First-principles data

PBE+D3(BJ) gives ordered In$_{0.25}$Ga$_{0.75}$S (#156) a hole conductivity effective mass (directional harmonic mean) of 0.379 mₑ.
LDA predicts that ordered Hf$_{0.5}$Ti$_{0.5}$S$_{2}$ (#164) (under biaxial strain of -1% in the (0001) plane) has a cell volume per atom of 18.7 Å³ per atom.
PET-OMAD-S (machine-learned potential) gives ordered AlAs$_{0.5}$P$_{0.5}$ (#115) (uniaxial [001] strain of +3%, laterally clamped) an energy relative to the unstrained structure of 6.599 meV atom⁻¹ and a uniaxial stress (+ tensile, − compressive) of 3.220 GPa.
PBE+D3(BJ) predicts that wurtzite ZnTe (under biaxial strain of +0.8% in the (0001) plane) has an energy relative to the unstrained structure of 0.918 meV atom⁻¹ and a ⟨σ$_{∥}$⟩ (tension positive) of 0.830 GPa.
In experiments on Ge (Fd-3m), the highest zone-centre phonon is 300 cm⁻¹ (at room temperature, by Raman spectroscopy, on intrinsic Ge). PET-OMat-S (machine-learned potential) predicts that 4H-Ge (#194) (remark: without LO-TO splitting) has a maximum zone-center phonon frequency (no LO-TO splitting) of 277 cm^-1.
PBE predicts that C2 Nb1 V1 (#166) has a density of 6.852 g/cm³, an average nearest-neighbor distance of 2.154 Å, an a-axis lattice constant of 3.074 Å, a lattice parameter c of 29.83 Å and an average V-site bond length (6 nearest neighbors) of 2.120 Å.
AM05 gives Fe5 Ir1 Rh4 (#83) a density of states within about 0.2 eV of the Fermi energy of 1.029 states/eV per atom, a DOS spin polarization near E$_{F}$ of -73.15 % and a max. atomic spin moment m$_{s}$ of 3.196 μ_B.
PBEsol gives K1 La1 O6 Zr2 (#121) (under biaxial strain of +1.2% in the (001) plane) a hole conductivity effective mass (directional harmonic mean) of 1.306 mₑ, an energy relative to the unstrained structure of 3.282 meV atom⁻¹ and a ⟨σ$_{∥}$⟩ (tension positive) of 3.348 GPa.
PBE predicts that Ca1 Cu5 (#191) has a formation energy per atom of -0.13 eV/atom.
PBEsol gives Nb1 O4 Ti1 (#119) a magnetization M of 0.09 μB per atom.
PET-OMat-S (machine-learned potential) predicts that Ge1 Nb2 (#164) has a lowest zone-center optical phonon frequency (negative if imaginary) of 122.2 cm^-1.
PBE gives CuPt-ordered Ga2PAs (R3m) (+0.8% uniaxial strain along [0001]) an a-axis lattice constant of 3.972 Å, a lattice parameter c of 19.65 Å, a density of 4.553 g/cm³, an average nearest-neighbor distance of 2.417 Å, a minimum distance from Ga to its nearest neighbors of 2.396 Å and a longest Ga–neighbour distance in the first coordination sphere of 2.497 Å.
WC predicts that S4 V3 (#176) (uniaxial [11$\bar{2}$0] strain of +1.6%, laterally clamped) has a density of states within about 0.4 eV of the Fermi energy of 0.590 states/eV per atom.
PBEsol predicts that 6H-SiC (#186) (+2.4% (11$\bar{2}$0) biaxial strain, out-of-plane dimension fixed) has an average nearest-neighbor distance of 1.908 Å, a minimum distance from Si to its nearest neighbors of 1.907 Å and a longest Si–neighbour distance in the first coordination sphere of 1.936 Å.
SevenNet-l3i5 (machine-learned potential) gives Mg2 N2 Sr1 (#99) (remark: without LO-TO splitting) a maximum zone-center phonon frequency (no LO-TO splitting) of 575 cm^-1.
PBE predicts that Mg1 O3 Zn2 (#44) (under biaxial strain of +3% in the (001) plane) has a lowest zone-center optical phonon frequency (negative if imaginary) of 125.6 cm^-1, a mean electronic dielectric constant ε$_{∞}$ of 4.171 and a direction-averaged n(0) of 2.042.
PBE+D3(BJ) predicts that Al1 F5 Ta1 (#71) (under biaxial strain of +4.5% in the (001) plane) has a cell volume per atom of 14.6 Å³ per atom.
HSE06@PBE predicts that BiSbTe3 (P3m1) (at 1 GPa) has a calculated bandgap energy of 0.42 eV.
LDA gives Ni3Cu3InBi (Pm) (+0.5% biaxial strain in the (001) plane) a cell volume per atom of 13.4 Å³ per atom.
Measurements on unstrained RbNbO3 (Amm2) find a volume of 13.63 Å³/atom (300 K, diffraction). rev-vdW-DF2 gives perovskite-type RbNbO3 (Amm2) (-2.4% uniaxial strain along [001]) a cell volume per atom of 13.7 Å³ per atom.
r²SCAN+D4 gives B3 In1 Sb4 (#215) (remark: doubtful) an empirical Vickers hardness estimate of 7.150 GPa, a speed of sound (longitudinal, polycrystalline) of 4.901 km/s, a S-wave velocity of the polycrystalline material of 2.809 km/s and a Debye characteristic temperature from elastic data of 331.9 K.
r²SCAN gives ThRu2Ge2 (I4/mmm) (-0.8% uniaxial strain along [110]) an a-axis lattice constant of 4.273 Å, a lattice parameter c of 9.948 Å, a density of 10.60 g/cm³, an average nearest-neighbor distance of 2.608 Å, a minimum distance from Ge to its nearest neighbors of 2.441 Å and a longest Ge–neighbour distance in the first coordination sphere of 2.613 Å.
PBEsol gives ordered Ba$_{0.5}$Sr$_{0.5}$TiO$_{3}$ (#44) (under biaxial strain of -1.5% in the (001) plane) an a-axis lattice constant of 5.496 Å, a b-axis length of 7.726 Å, a lattice parameter c of 5.648 Å, a density of 5.770 g/cm³, an average nearest-neighbor distance of 2.053 Å and a minimum distance from Ba to its nearest neighbors of 2.726 Å.
PBEsol predicts that Fe2 Ni4 Pd1 Pt1 (#47) (+2% (001) biaxial strain, out-of-plane dimension fixed) has an average nearest-neighbor distance of 2.582 Å, a minimum distance from Fe to its nearest neighbors of 2.581 Å and a longest Fe–neighbour distance in the first coordination sphere of 2.610 Å.